Crystal, Symmetry, System, Theory, Average volume per atom [Å^3/atom], observed
Ba24CuSn7O40, I-4, -, r2SCAN, 18.8, -
BaSeO3, P2_1/m, -, r2SCAN, 17.5, -
NdMn2Ge2, I4/mmm, -, r2SCAN, 19.0, -
Cu2SnTe3, Cc, -, r2SCAN+rVV10, 28.2, -
K4Sn3Se8, Ccce, -, r2SCAN+rVV10, 30.9, -
CuAuSn, I4/mmm, -, r2SCAN, 18.1, -
Zr6In2N, Fm-3m, -, r2SCAN, 20.3, -
Cu2CdSiTe2Se2, C2, -, r2SCAN+rVV10, 24.7, -
SrAgAsO4, P2_1, -, HSE06, 14.9, -
Mg2HgS3, Fdd2, -, r2SCAN+rVV10, 23.4, -
WGa26As27, F-43m, -, r2SCAN, 22.8, -
quartz-type GeO2, -, -, r2SCANh, 13.6, volume 13.53 Å³/atom (diffraction)
Pd42B18S, P3, spin polarisation off, r2SCAN, 13.1, -
VP2O7, P2_1, -, r2SCAN+U, 12.6, volume 12.38 Å³/atom (diffraction)
Mg2In2Se2S3, P-3m1, -, HSE06, 25.0, -
NaAuSn, Pnma, -, r2SCAN, 23.3, volume 22.83 Å³/atom (diffraction)